First-principles data

Experiment gives undoped CuAlCl4 (P-42c) an optical gap of 4.39 eV (powder, diffuse reflectance). At the r2SCANh level, Br substituting for Cl (site 1 of 4) in CuAlCl4 (space group Pna21) (1 in 16) shows a theoretical widest gap near the Fermi level of 4.077 eV and a theoretical gap between filled and empty levels of 4.077 eV.
According to DD-r2SCANH, Te at the Se position (TeSe) (site 1 of 5) in Sn$_{3}$GeS$_{3}$Se$_{5}$ (space group No. 6) (1/10 substitution) has a theoretical widest gap near the Fermi level of 0.798 eV and a theoretical gap between filled and empty levels of 0.798 eV.